LaCu2Ge2 (I4/mmm): calculated and measured properties

Lattice constant a: calculated: GGA-PBEsol 4.176 Å; GGA-PBE 4.24 Å; r²SCAN 4.218 Å | measured: 4.265 Å (CeAl2Ga2 type)
Lattice constant c: calculated: GGA-PBE 10.25 Å; r²SCAN 10.16 Å; GGA-PBEsol 10.09 Å | measured: 10.17 Å (CeAl2Ga2 type)
Debye temperature: calculated: r²SCAN 345 K | measured: 350 K (single crystal, calorimetric, low-temperature linear fit of C/T vs T^2)